Simulation summary

DFT (r2SCAN) run on Al2Co2Cu (Cm) (remark: doubtful) finished: V/N = 12 Å³ per atom
PET-OMat-S (machine-learned potential) run on Bi2Ni (C2/m), uniaxial [001] strain of +2.4% finished: V/N = 24 Å³ per atom
vdW-DF3-opt2 run on Ga4PAsSb2 (Pmm2), -1.5% uniaxial strain along [010] finished: V/N = 25 Å³ per atom
DFT (r2SCAN) run on InGa2AlP2As2 (Cm) finished: V/N = 23 Å³ per atom
MS-PBEl run on La2NSc2Si2 (I4/mmm) finished: V/N = 22 Å³ per atom
DFT (r2SCAN) run on In4NP2As (R3m), at 6 GPa finished: V/N = 22 Å³ per atom
SCAN+rVV10 run on Rb2InScS4 (P-3m1) finished: V/N = 24 Å³ per atom
DFT (LDA) run on Mg2STe (P3m1), uniaxial [0001] strain of -3% finished: V/N = 26 Å³ per atom
hybrid DFT (HSE06) run on BiCl3FRb (Cm) finished: V/N = 32 Å³ per atom
DFT (PBEsol) run on AlIn2N2Sb (P3m1) finished: V/N = 18 Å³ per atom
PET-OMAD-S (machine-learned potential) run on H6LuNaRu (F-43m) finished: V/N = 9 Å³ per atom
DFT (PBEsol) run on C2CoCr2Fe3Ga2 (Fmmm) finished: V/N = 11 Å³ per atom
hybrid DFT (HSE06) run on La6P4TeSe (C2/m) finished: V/N = 29 Å³ per atom
DFT (r2SCAN) run on BaBiBrSr (R-3m) finished: V/N = 42 Å³ per atom
DFT (PBEsol) run on In2Al2PSb3 (R3m) finished: V/N = 29 Å³ per atom
DFT (PBEsol) run on AgBa2P (R-3m) finished: V/N = 37 Å³ per atom
TM run on As2IrLiO6 (R3) (remark: doubtful: it relaxed to a cell whose proportions differ from the given one's by over 8%) finished: V/N = 11 Å³ per atom
r²SCAN-L run on Au2S (P21/m) finished: V/N = 22 Å³ per atom; vs measured: Au2S (Pn-3m): volume 21.09 Å³/atom (diffraction)
DFT (PBEsol) run on Mn2AlGe (I4mm) finished: V/N = 13 Å³ per atom
rev-vdW-DF2 run on CdCuSb4Sn2 (I-4) finished: V/N = 34 Å³ per atom
DFT (LDA) run on Cl6Cs2LiSc (Fm-3m) finished: V/N = 24 Å³ per atom; vs measured: Cl6Cs2LiSc (R-3m): volume 27.66 Å³/atom (diffraction)
DFT (r2SCAN) run on CoTe4Zn3 (P-42m) finished: V/N = 28 Å³ per atom
hybrid DFT (HSE06) run on Ba2SrSnO (P4/mmm) finished: V/N = 31 Å³ per atom
DFT (r2SCAN) run on Ba3Se5Si (I4/mcm) finished: V/N = 31 Å³ per atom
PBEsol+D3 run on CaCu2GeTe4 (I-42m) finished: V/N = 29 Å³ per atom
PET-OMat-S (machine-learned potential) run on Al5CoMo (P4/mmm) finished: V/N = 15 Å³ per atom
DFT (r2SCAN) run on Au2V (Immm) (remark: not the ground state; doubtful: it relaxed to a cell whose proportions differ from the given one's by over 8%) finished: V/N = 17 Å³ per atom; vs measured: Au2V (Cmcm): volume 15.93 Å³/atom (diffraction)
optPBE-vdW run on AlAs5Ga3In (R3m) finished: V/N = 25 Å³ per atom
rVV10 run on Ge3SSe5 (P3m1) finished: V/N = 23 Å³ per atom
r²SCAN+rVV10+SOC run on PbAs2S4 (R-3m) finished: V/N = 22 Å³ per atom; vs measured: PbAs2S4 (Pnma): volume 23.16 Å³/atom (diffraction)
hybrid DFT (HSE06) run on As2Ga5P2Sb (R3m), (10-10)-plane biaxial strain: +1% finished: V/N = 23 Å³ per atom
MS-PBEl run on IrLaSb (I41md) finished: V/N = 25 Å³ per atom